## cubic CsBH$_4$ [F-43m], (001) slab, 14.4 Å thick film
r²SCAN results
calculated minimum vertical band gap: 5.960 eV

## rhombohedral InGa$_2$B$_2$P$_5$ [R3m], (11-20) slab, 7.3 Å thick film
PBEsol results
calculated band gap E$_g$: 0.65 eV

## beta-Al$_2$TiO$_5$, Ru$_{\mathrm{Ti}}$, substitution level 1/6
PBEsol results
total magnetization of the cell: 2 μ_B
highest spin moment of any atom: 1.147 μ_B

## AgNCO [Cmcm]
r²SCAN results
calculated max. energy gap near E$_F$: 2.208 eV
calculated energy gap between occupied and unoccupied states: 2.208 eV
measured: optical gap 4.0 eV (optical)

## orthorhombic In$_2$GaAl$_2$B$_3$P$_8$ [P222]
r²SCAN results
volume per atom: 17.9 A^3/atom

## trigonal KPtO$_6$I [P312], (11-20) slab, 7.8 Å thick film
PBEsol results
calculated minimum vertical band gap: 0.403 eV

## TaCrGa [C2/m], Fe substituting for Cr, 1 in 12
r²SCAN results
remark: doubtful
DOS near E$_F$ (about ±0.4 eV): 0.686 states/eV per atom
spin polarization P close to the Fermi level: 1.18 %
total magnetization of the cell: 4.416 μ_B
highest spin moment of any atom: 2.429 μ_B

## Y4ScAu5 [P4/mmm], (110) surface, 7.4 Å film
HISS results
calculated band gap E$_g$: 0.00 eV

## Sn2GeSi [P-3m1], (10-10) surface, 7.3 Å film, hydrogen-capped
PBEsol results
work function φ: 4.18 eV

## hexagonal ZrO, H$_{\mathrm{O}}$, substitution level 1/18
HSE06 results
DOS near E$_F$ (about ±0.4 eV): 0.160 states/eV per atom

## tetragonal In$_2$PSb [I-42d]
PET-OMAD-S (machine-learned potential) results
VRH shear modulus G: 24.26 GPa
Young's modulus (Voigt–Reuss–Hill average): 63.18 GPa
C11: 73.95 GPa
C12: 42.30 GPa
C13: 43.36 GPa
C33: 73.47 GPa

## Pb$_2$RuBiO$_6$, (001)-cut slab, around 8 Å in thickness, indices relative to the ordered structure's axes
HSE06 results
remark: not the ground state; doubtful
calculated band gap E$_g$: 1.51 eV